Computed values

* (110) rock-salt niobium monocarbide surface in Fm-3m, 11.0 Å thick film: DFT-PBEsol calculated energy gap 0.00 eV [experiment: bulk NbC (NaCl type, Fm-3m): band gap 0 eV (a metal, no gap)]
* alpha-germanium selenide in Pnma: HSE06@PBE calculated energy gap 1.14 eV [experiment: band gap 1.0 eV (single crystal, optical absorption)]
* (11-20) ordered Cd0.2Zn0.8Se surface in R3m, 6.1 Å thick film: SCAN calculated energy gap 2.22 eV [experiment: Cd0.2Zn0.8Se (alloy, zincblende, F-43m): band gap 2.37 eV (film, 300 K, spectroscopic ellipsometry)]
* Ag3Au, (0001) film, ≈7-Å-thick layer: DFT-PBEsol calculated energy gap 0.00 eV
* α-CdSO4 in Pmn21: PBE+D3 calculated energy gap 3.38 eV
* I2SSb2Se in Pmn21: PBEsol0 calculated energy gap 2.35 eV
* potassium chloride (KCl), (001) film, ~12 Å thick, outermost K replaced by Na: DFT-HSE06 calculated energy gap 5.95 eV
* Ba2O6PbZr in P4/mmm: revPBE (remark: doubtful: the gap is so narrow that the bands may be crossed or inverted) calculated energy gap 0.13 eV
* ordered Mg0.5Cd0.5 in Pmma: DFT-PBE calculated energy gap 0.00 eV
* wurtzite gallium phosphide in P63mc: DFT-PBE calculated energy gap 1.28 eV [experiment: GaP (P63mc): band gap 2.19 eV (nanostructure, film, 10 K, photoluminescence excitation)]
* CSTi4 in F222: SCAN calculated energy gap 0.00 eV
* (11-20) Al3AsP2 surface in P3m1, 7.8 Å thick film: DFT-HSE06 calculated energy gap 1.95 eV